compound & space group & case & functional & remark & result & expt. \\
\hline
half-Heusler TiIrSb & F-43m & +1.2% uniaxial strain along [110] & hybrid DFT (HSE06) & - & calculated VBM–CBM gap 1.68 eV & unstrained TiIrSb (F-43m): optical gap = 2.4 eV (diffuse reflectance) \\
Mo$_4$W$_5$ & P$\bar{3}$m1 & +4.5% [1$\bar{1}$00]/[0001] shear strain & DFT (r2SCAN) & - & softest optical mode frequency at q = 0 (negative if unstable) 117.0 cm-1 & - \\
Ag$_3$SeF$_2$ & Immm & - & DFT-LDA & - & density of states within about 0.2 eV of the Fermi energy 0.287 states/eV per atom & - \\
Hf$_2$GaC & R$\bar{3}$m & uniaxial strain ε = +1.5% along [11$\bar{2}$0] & hybrid DFT (HSE06) & - & calculated VBM–CBM gap 0.00 eV & - \\
TiNb & Fd$\bar{3}$m & - & AM05 & - & softest optical mode frequency at q = 0 (negative if unstable) 116.6 cm-1 & - \\
CsLaSeTe & R3m & - & optB88-vdW & - & calculated VBM–CBM gap 1.71 eV & - \\
FrCdI$_2$Cl & P4/mmm & - & DFT (r2SCAN) & doubtful: the cell and its end members may not have kept one structure & E$_{mix}$ (ref. FrCdCl$_3$ and FrCdI$_3$, both Pm$\bar{3}$m) 22.81 meV per atom & - \\
MgZnO2 & P4/nmm & at 8 GPa & SevenNet-0 (machine-learned potential) & - & volume per atom 9.5 Å³/atom & - \\
Ag2LiGaF6 & Fm-3m & - & SevenNet-0 (machine-learned potential) & - & polycrystalline P-wave velocity 4.076 km/s; polycrystalline transverse sound velocity 2.040 km/s; Debye temperature from elastic constants 293.1 K & - \\
CaTe & P6$_3$/mmc & under a pressure of 1.5 GPa, initially wurtzite-type & WC & - & calculated VBM–CBM gap 1.77 eV & CaTe (Fm-3m) at ambient pressure: optical gap = 4.1 eV \\
L21 MnRh$_2$Ti & - & - & SevenNet-0 (machine-learned potential) & - & E$_{form}$ -0.60 eV per atom & - \\
LaNi$_4$Zn$_2$ & I4/mmm & - & DFT (PBEsol) & - & softest optical mode frequency at q = 0 (negative if unstable) 94.31 cm-1; basal-plane resistivity due to electron-phonon scattering at room temperature 21.02 uOhm cm; c-axis resistivity due to electron-phonon scattering at room temperature 49.41 uOhm cm; λ$_{ep}$ 0.300; 300 K electron mean free path 5.489 nm & - \\
Au2HgSiS3Te & Cm & +2.25% biaxial strain in the (001) plane & B3PW91 & - & ΔE vs. the undeformed cell 2.630 meV per atom; average in-plane stress (tensile positive) 0.738 GPa & - \\
TiHfSi$_2$ & Pmc2$_1$ & using the TiNbSi$_2$ cell parameters & DFT (PBEsol) & - & density of states within about 0.2 eV of the Fermi energy 0.244 states/eV per atom & - \\
Sc$_6$InN$_7$ & R$\bar{3}$ & - & DFT (PBEsol) & - & volume per atom 11.3 Å³/atom & - \\
CdZnIn$_4$O$_8$ & F$\bar{4}$3m & - & hybrid DFT (HSE06) & - & calculated VBM–CBM gap 2.70 eV & - \\
Cr5MoSi2 & P-4m2 & - & HSE12s+SOC & - & density of states within about 0.4 eV of the Fermi energy 0.462 states/eV per atom; E$_{mix}$ (ref. Mo$_3$Si and Cr$_3$Si, both Pm$\bar{3}$n) 47.00 meV per atom & - \\
ScMo5 & C2/m & at 3 GPa & DFT (PBEsol) & - & softest optical mode frequency at q = 0 (negative if unstable) 151.4 cm-1 & - \\
Ba$_2$CaMgZn$_2$Se$_6$ & C2/m & - & hybrid DFT (HSE06) & doubtful: it includes the strain energy of another functional's geometry & E$_{form}$ -1.63 eV per atom & - \\
Mn2FeGe & F-43m & - & r2SCAN+rVV10 & - & net spin moment 2.02 μB per atom & - \\
In$_2$GaAsBi$_2$ & Imm2 & using the In$_2$GaAsSb$_2$ cell parameters & hybrid DFT (HSE06) & - & density of states within about 0.2 eV of the Fermi energy 0.021 states/eV per atom & - \\
VB$_2$ & R$\bar{3}$m & - & DFT (r2SCAN) & - & E$_{form}$ -0.35 eV per atom & VB2 (P6/mmm): formation enthalpy = -48.7 kcal/mol (298 K) \\
SrAlN & P4/nmm & - & HSE12s & - & density of states within about 0.2 eV of the Fermi energy 0.152 states/eV per atom & - \\
K2NaLiSe2 & P-4m2 & - & DFT (r2SCAN) & - & volume per atom 26.8 Å³/atom & - \\